[DFT (r2SCAN)] Rb2SiAs2 [Ibam]: density ρ = 3.57 g/cm^3, E_compound − E_competing phases = -96 meV per atom, cohesive energy per atom = 2.96 eV per atom
[DFT (r2SCAN)] sudburyite (palladium antimonide) [P63/mmc], (10-11) face: specific surface energy = 0.78 J/m²
[hybrid DFT (HSE06)] Cu2SiS3 [P21/c]: calculated lowest direct bandgap = 2.78 eV [measured: Cu2SiS3 (Cc): band gap 2.56 eV (powder)]
[DFT (r2SCAN)] SrSi6 [Cmcm]: G = 55 GPa, tensile modulus = 135 GPa
[DFT (r2SCAN)] CaMg2F6 [C2/m]: maximum directional lattice thermal conductivity at room temperature from the Boltzmann transport equation with r2SCAN = 6.56 W m⁻¹ K⁻¹
[r²SCAN+rVV10] chalcopyrite copper aluminum disulfide [I-42d], (110) face: specific surface energy = 0.78 J/m²
[DFT (r2SCAN)] Ga2Al4O9 [C2/m]: density ρ = 4.48 g/cm^3, E_compound − E_competing phases = 10 meV per atom, cohesive energy per atom = 5.93 eV per atom
[r²SCANh] CsYO2 [P63/mmc] (remark: without LO-TO splitting): ω_max(Γ) = 508 cm⁻¹
[r²SCAN+U] Ba2Co(SeO3)3 [P-1]: ΔEf = -1.81 eV per atom
[DFT (r2SCAN)] TmMn6Sn6 [P6/mmm], (10-10) face: specific surface energy = 0.94 J/m²
[r²SCAN+rVV10] Ca3ZnAl [Cmcm], (041) surface: specific surface energy = 0.67 J/m²
[hybrid DFT (HSE06)] YAl3N4 [Cm]: ΔEf = -1.31 eV per atom
[Meep, on r²SCAN] Pd3As [I-4]: extinction ratio of the wire-grid polariser at a wavelength of 365 nm = 24.9 dB, wire-grid transmission for the passed polarisation at 365 nm = 65 %
[r²SCANh] GaAs3O6 [Cmc21]: static relative permittivity = 10.2
[hybrid DFT (HSE06)] calcium bismuth tantalate [Cmc21]: calculated lowest direct bandgap = 4.33 eV
[hybrid DFT (HSE06)] ordered ZnSe0.25S0.75 [R3m]: calculated band gap Eg = 2.78 eV
[DFT (r2SCAN)] α-tungsten disilicide: difference in %R between polarizations (λ = 350 nm) = 15 points
[DFT (r2SCAN)] ZrFe3Si2 [C2/m]: largest local moment = 2.57 Bohr magnetons, saturation magnetisation μ_0M_s = 0.00 T, magnitude of the spin polarization at the Fermi level = 0.00 %, energy of the lowest non-ferromagnetic order relative to the ferromagnetic state = -47 meV per magnetic atom
[r²SCAN, for the best-conducting or the mean polarisation] TiW7 [P4/mmm] (remark: above a zero of ε1 at 2.26 eV that is too damped to count): lowest plasmon energy (best-conducting or mean polarization) = 15.67 eV
[hybrid DFT (HSE06)] orthorhombic magnesium germanium nitride [Pna21]: calculated lowest direct bandgap = 4.18 eV [measured: MgGeN2 (Pna21): band gap 4.28 eV (film, optical transmittance)]
[DFT (r2SCAN)] L12 Cu3Ag: bulk modulus B = 143 GPa
[hybrid DFT (HSE06)] Magnéli phase V5O9: calculated lowest direct bandgap = 0.89 eV [measured: band gap 0.2 eV]
[MPB, on r²SCAN with the gap of HSE06] Zn3SeS2 [Cc]: smallest centre-to-centre separation of a waveguide pair at λ = 532 nm = 634 nm
[r²SCAN+rVV10] Ti2PTe2 [R-3m]: V/N = 22.1 Å³/atom
[DFT (r2SCAN)] Na3HfNbSi3O12 [Cc], (10-1) face: specific surface energy = 1.10 J/m²
[DFT (r2SCAN)] BaDy2O4 [Pnma]: V/N = 15.5 Å³/atom
[r²SCAN+U] Gd3CuO6 [P-1], temperature: 300: four-phonon contribution to the total scattering rate of heat-carrying phonons at room temperature (BTE, r2SCAN+U) = 14.4 %, Λ50 (r2SCAN+U phonon BTE, 300 K) = 19.0 nm
[AMSET, without screening, in r²SCAN with spin-orbit coupling] Zn2Sn2Sb3P [C2], temperature: 600, carriers: electrons, doping: 19: n-type Seebeck coefficient S (10¹⁹ cm⁻³, 600 K, AMSET) = -240 uV/K
[r²SCAN+rVV10] NaAsS2 [P21/c]: Fröhlich coupling constant for electrons = 1.18, large electron polaron binding energy = 41.34 meV, Fröhlich polaron mass for electrons = 0.882 m_0, hole Fröhlich coupling constant α = 1.27, large hole polaron binding energy = 44.4 meV, large-polaron mass m_pol (holes) = 1.260 m_0
[DFT (r2SCAN)] La2Cu7Ga3 [P2/m], (100) face: specific surface energy = 1.32 J/m²
[hybrid DFT (HSE06)] Sr6YGa(BO3)6 [R-3], temperature: 300: κph at room temperature along the most thermally conductive direction, from the BTE at the HSE06 level = 1.87 W m⁻¹ K⁻¹, κL,avg (300 K, isotopically pure, BTE, HSE06) = 1.70 W m⁻¹ K⁻¹, four-phonon scattering fraction for heat-carrying phonons at room temperature (BTE, HSE06) = 15.5 %, phonon mean free path at 50% cumulative lattice thermal conductivity at room temperature (BTE, HSE06) = 16.0 nm, phonon thermal conductivity along a at room temperature from the BTE with HSE06 force constants = 1.60 W m⁻¹ K⁻¹, HSE06 phonon thermal conductivity in the b direction at room temperature from Boltzmann transport theory = 1.60 W m⁻¹ K⁻¹
[hybrid DFT (HSE06)] chalcopyrite BeSnAs2: calculated lowest direct bandgap = 1.55 eV